First-principles data

SnGe5Si2 in R3m, rhombohedral, P = 3 GPa by PET-OMat-S (machine-learned potential) → average volume per atom 23.3 Å^3/atom
ZnMgGe2O6 in R3, rhombohedral, uniaxial strain ∥ [11-20]: -2.4% by rigid-ion Morse (force field) → ΔE vs. the undeformed cell 5.416 meV atom⁻¹, σ_uniaxial (tensile > 0) -7.345 GPa
W2S3Se in Cm, monoclinic, (100) biaxial strain, ε = -2% by PET-OMAD-S+D3(BJ) (machine-learned potential) → ΔE vs. the undeformed cell 13.81 meV atom⁻¹, average in-plane stress (σ_xx + σ_yy)/2 (tensile > 0) -6.640 GPa
TaTiHfN3 in P-3m1, trigonal, P-3m1 configuration, 33% heteroatomic pairs by LDA → longitudinal acoustic velocity (polycrystalline average) 6.795 km/s, v_t (polycrystal) 3.832 km/s, θ_D from the mean sound velocity 585.6 K
CSi3 in P-4m2, tetragonal, P = 3 GPa by PBE → DOS(E_F) 0.125 states/eV per atom
Ta6C2N in P312, trigonal, (0001) biaxial strain, ε = -1.5% by r2SCAN → average DOS within approximately ±0.2 eV of the Fermi level 0.278 states/eV per atom
antifluorite lithium oxide, (001) biaxial strain, ε = +3.6% by rigid-ion Morse (force field) → ΔE vs. the undeformed cell 10.76 meV atom⁻¹, average in-plane stress (σ_xx + σ_yy)/2 (tensile > 0) 5.713 GPa
In3GaSe4 in P3m1, -2% uniaxial strain along [11-20] by LDA → reciprocal of the direction-averaged inverse hole effective mass 0.102 m_e
In3PdNi2 in Cmmm, orthorhombic, P = 3 GPa by PET-OMAD-S (machine-learned potential) → average volume per atom 17.4 Å^3/atom
Ni3Mn3GeP2 in P-6, hexagonal by SevenNet-l3i5 (machine-learned potential) → bulk modulus B 169 GPa
wurtzite copper(I) iodide by PBE (remark: without LO-TO splitting) → ω_max(Γ) 136 1/cm [experiment: CuI (F-43m): highest zone-centre phonon = 133 cm⁻¹ (single crystal, 80 K, Raman)]
wurtzite cadmium selenide in P6_3mc, hexagonal, [0001] axis strained by +3%, remaining dimensions unchanged by PBEsol → ΔE vs. the undeformed cell 6.049 meV atom⁻¹, σ_uniaxial (tensile > 0) 2.437 GPa
PbPd2Li in Fm-3m, cubic by PET-OMAD-S (machine-learned potential) → single-crystal elastic constant C11 91.87 GPa, single-crystal elastic constant C12 106.7 GPa, single-crystal elastic constant C44 37.50 GPa
Sn2SbNbO6 in Amm2, orthorhombic by PBE (remark: doubtful: it includes the strain energy of another functional's geometry) → formation energy -1.60 eV per atom
In3GaS4, sheet, +1% biaxial strain in its plane by PBE+D3 → m_e* 0.23 m_e
MoWS4 in R3m, rhombohedral by PBE+D3(BJ) → average volume per atom 17.3 Å^3/atom
Au2NaKRb4O2 in P4/mmm, tetragonal by PBEsol → reciprocal of the direction-averaged inverse hole effective mass 1.447 m_e
PbCuPt2 in Fm-3m, cubic by PBEsol → density 16.83 g/cm^3, average nearest-neighbor distance 2.767 Å, a-axis lattice constant 6.389 Å, mean distance d_avg of the 8 nearest atoms from the Pb site 2.767 Å
CuCo in P-6m2, hexagonal by WC → average volume per atom 11.0 Å^3/atom
magnesium titanate in P4mm, tetragonal, P = 10 GPa by r2SCAN → average volume per atom 11.1 Å^3/atom [experiment: MgTiO3 (R-3) at ambient pressure: volume = 10.25 Å³/atom (diffraction)]
pyrite-type HAlO2, uniaxial strain ∥ [001]: +2.4% by PBE → reciprocal of the direction-averaged inverse hole effective mass 1.089 m_e
Y2ScInN4 in R3m, -2.4% biaxial strain in the (11-20) plane by PBEsol → a-axis lattice constant 3.305 Å, c 31.46 Å, density 6.463 g/cm^3, average nearest-neighbor distance 2.280 Å, shortest N–X distance (X in the first shell) 2.217 Å, maximum distance from N to its first-shell neighbors 2.402 Å
MoSeTe in P-3m1 by PET-OMat-S (machine-learned potential) (remark: doubtful: it includes the strain energy of another functional's geometry) → formation energy -0.43 eV per atom
WAsBr, ultrathin sheet, strained +2% along both in-plane axes by r2SCAN → average nearest-neighbor distance 2.593 Å, thickness d from the bottommost to the topmost atom 3.470 Å, shortest W–X distance (X in the first shell) 2.576 Å, maximum distance from W to its first-shell neighbors 2.627 Å
LiAsVO4 in Cmcm, orthorhombic by PBE+U → net magnetization 0.00 Bohr magnetons per atom
Zn2AgCd in Fm-3m, cubic, in the unit cell of MgAgZn2 by PBEsol → average nearest-neighbor distance 2.734 Å, mean distance d_avg of the 8 nearest atoms from the Cd site 2.734 Å
TiSi2O6 in C2, +1.5% biaxial strain in the (001) plane, other dimensions held by HSEsol → calculated VBM–CBM gap 5.83 eV
Ga2SeS, ultrathin sheet, strained +1% along both in-plane axes by PBE (remark: doubtful) → reciprocal of the direction-averaged inverse hole effective mass 3.304 m_e
gallium antimonide in R-3m, rhombohedral, P = 2 GPa by PET-MAD-S 1.6 (machine-learned potential) → enthalpy difference with respect to wurtzite 75.53 meV atom⁻¹
AlGaInP3 in P3m1, trigonal, (0001) biaxial strain, ε = -2% by PBE → m_e* 0.36 m_e
AlIn2ScN4 in P-42m, tetragonal by HSE03 → calculated smallest direct gap 2.343 eV
CaTe in P63/mmc by vdW-DF-C09 (remark: without LO-TO splitting) → ω_max(Γ) 263 1/cm